Compound, Symmetry, Case, Functional, Remark, Result, lab value
TiV3C2N2, I4/mmm, fixed TiNb3C2N2 cell, r2SCAN-L, -, density of states N(E) averaged over approximately EF ± 0.2 eV 0.860 states/eV per atom, -
Rb2CaMgAs2, P-4m2, -, HSE, -, calculated Eg^dir 1.881 eV, -
Ge3Si6C, Cm, -3% [001] uniaxial strain, r2SCAN+rVV10, -, total energy per atom referenced to zero strain 11.33 meV per atom; axial stress under uniaxial loading (tensile positive) -6.476 GPa, -
Ga3AsSb2, P3m1, -, GGA-PBEsol, -, atomic volume 26.6 Å^3/atom, -
SrMgInZn, R3m, -, GGA-PBEsol, -, ΔEf -0.21 eV atom⁻¹, -
AlP, P4_2/mnm, -, r2SCAN-L, -, ΔEf -0.67 eV atom⁻¹, "AlP (F-43m): formation enthalpy = -166.5 kJ/mol, or -0.8628 eV/atom (single crystal, 298 K)"
Ga3AlP2As2, Pmm2, -, PET-MAD-S 1.6 (machine-learned potential), -, atomic volume 21.6 Å^3/atom, -
SnO2, C2/m, -, rigid-ion Morse (force field), -, atomic volume 13.9 Å^3/atom, SnO2 (P42/mnm): volume = 11.97 Å³/atom (diffraction)
RbLiZnO2, P3m1, -, GGA-PBEsol, -, Debye temperature from elastic constants 419.0 K, -
Rb2Cd2OSe2, C2/m, -, DD-RSH-CAM, -, calculated band gap Eg 3.26 eV, -
Cs2Sr2BiAs, P4mm, -, PBEsol+D3(BJ), -, calculated band gap Eg 1.03 eV, -
CaVZnF6, P312, -, HSE, without LO-TO splitting, maximum zone-center phonon frequency (no LO-TO splitting) 443 cm-1, -
Pb2Cd2S3Se, R-3m, under +3.6% shear between [1-100] and [0001], HSE, -, average nearest-neighbour interatomic distance 2.820 Å; minimum first-shell distance around S 2.728 Å; longest S bond length in the first coordination shell 2.973 Å, -
CsKRb2Li4Te4, I4mm, -, AM05, doubtful: it includes the strain energy of another functional's geometry, ΔEf -1.04 eV atom⁻¹, -
FeRh3Ga2, P4/mmm, -, GGA-PBEsol, -, density of states N(E) averaged over approximately EF ± 0.4 eV 0.581 states/eV per atom; electron spin polarization in an energy window around EF -52.65 %; max. Γ phonon freq. (computed cell) 255.9 cm-1; maximum spin magnetic moment on a single atom 3.171 Bohr magnetons, -
BaSrAgZn, R3m, -, GGA-PBEsol, -, electron-phonon resistivity at 300 K 32.2 μΩ cm, -
KY2BiO6, R3, at 8 GPa, GW (G0W0@HSE06), -, calculated Eg^dir 4.383 eV, -
ZrSHCl, R3m, +2.4% [1-100] uniaxial strain, HSE06+D3(BJ), -, lowest ω_opt(Γ) (< 0 if imaginary) 190.1 cm-1, -
VIr7, Fm-3m, -, GFN1-xTB (tight binding), -, lowest ω_opt(Γ) (< 0 if imaginary) 84.88 cm-1, -
Sr2BaPbS4, P2/m, -, GLLB-SC, -, hole effective mass mh* harmonically averaged over directions 0.910 m₀, -
K2NiF4-type Rb2ZnF4, I4/mmm, -, GGA-PBEsol, -, ΔEf -2.61 eV atom⁻¹, -
2H-WS2, P63/mmc, +1% uniaxial strain along [1-100], GFN1-xTB (tight binding), doubtful: it relaxed to a cell whose proportions differ from the given one's by over 8%, total energy per atom referenced to zero strain 1.015 meV per atom; axial stress under uniaxial loading (tensile positive) 1.873 GPa, -
Pb2Be4S3Se3, P3m1, fixed Hg2Be4S3Se3 cell, PET-MAD-S 1.6 (machine-learned potential), -, lowest ω_opt(Γ) (< 0 if imaginary) -55.73 cm-1, -
NaLiZrSe3, C2/m, -, MS0, -, calculated Eg^dir 1.771 eV, -
BiNO2F6, Cmmm, -, r2SCAN-L, -, CBM effective mass 1.11 m₀, -
Hf2N2Se, P63/mmc, -0.75% biaxial strain in the (0001) plane, GGA-PBEsol, -, calculated Eg^dir 1.828 eV, -
WIr3O8, R-3, -, GGA-PBEsol, -, density of states N(E) averaged over approximately EF ± 0.4 eV 0.328 states/eV per atom; VRH shear modulus G 148.8 GPa; VRH-averaged elastic modulus E 387.1 GPa; elastic stiffness coefficient c11 538.1 GPa; elastic stiffness coefficient c12 203.4 GPa; elastic stiffness coefficient c13 243.4 GPa, -
Rb2TlPO4, Imm2, -, GGA-PBEsol, -, CBM effective mass 1.08 m₀, -
TiSe2Br2, C2/m, fixed ZrSe2Br2 cell, PET-OMAD-S+D3(BJ) (machine-learned potential), without LO-TO splitting, maximum zone-center phonon frequency (no LO-TO splitting) 323 cm-1, -
RbKAgNbO4, I-4, -, GGA-PBEsol, -, VRH shear modulus G 8.71 GPa; VRH-averaged elastic modulus E 24.55 GPa; elastic stiffness coefficient c11 57.27 GPa; elastic stiffness coefficient c12 37.46 GPa; elastic stiffness coefficient c13 40.82 GPa; elastic stiffness coefficient c33 52.96 GPa, -
zircon-type ScVO4, I41/amd, -, PET-OMat-S (machine-learned potential), -, average lattice thermal conductivity at 300 K 2.869 W/mK; κ_lat ⊥ c at 300 K 2.847 W/mK; c-axis κ_lat at 300 K 2.913 W/mK; average κL at 300 K (isotopically pure) 2.872 W/mK, -
YMoN3, P2_1/m, -, GGA-PBEsol, -, VRH shear modulus G 45.42 GPa; VRH-averaged elastic modulus E 122.4 GPa; νH 0.347; polycrystalline longitudinal sound velocity 6.232 km s⁻¹; S-wave velocity of the polycrystalline material 3.017 km s⁻¹; Debye temperature from elastic constants 408.4 K, -